Computed values

Calculations on Sc2AlN3 (I4/mmm) ((001)-plane biaxial strain: -1%) with DFT (r2SCAN) yield an atomic volume of 10.4 Å3/atom.

Calculations on SiGe (P-6m2) with vdW-DF-cx yield an atomic volume of 21.9 Å3/atom.

With optPBE-vdW, we obtain for AuMg2GaO4 (I-42m) an atomic volume of 13.2 Å3/atom.

Calculations on Au2Ga2SeTe3 (C2) with DFT (r2SCAN) yield an atomic volume of 28.7 Å3/atom.

With HSE12s, we obtain for InAgCu2Sn8 (I4/mmm) an atomic volume of 25.3 Å3/atom.

Calculations on In5N4P (R3m) with hybrid DFT (HSE06) yield an atomic volume of 17.2 Å3/atom.

With hybrid DFT (HSE06), we obtain for B1 lanthanum monosulphide an atomic volume of 25.1 Å3/atom. Experiment gives LaS (Fm-3m) a volume of 24.24 Å³/atom (diffraction).

With DFT-PBEsol, we obtain for PtGe2 (Pnnm) an atomic volume of 17.4 Å3/atom. Experiment gives it a volume of 17.39 Å³/atom (diffraction).

Calculations on Al3Rh3NiPd2Zn3 (Imm2) with HISS yield an atomic volume of 13.1 Å3/atom.

With PET-OMat-S (machine-learned potential), we obtain for FePb2 (I4/mcm) an atomic volume of 22.7 Å3/atom.

Calculations on YAlO3 (R-3c) with PET-OMat-S (machine-learned potential) yield an atomic volume of 10.4 Å3/atom. In the lab, YAlO3 (P63/mmc) shows a volume of 12.34 Å³/atom (diffraction).

With PET-OMat-S+D3(BJ) (machine-learned potential), we obtain for ordered Al0.75Ga0.25Se0.5S0.5 (Pm) an atomic volume of 23.0 Å3/atom.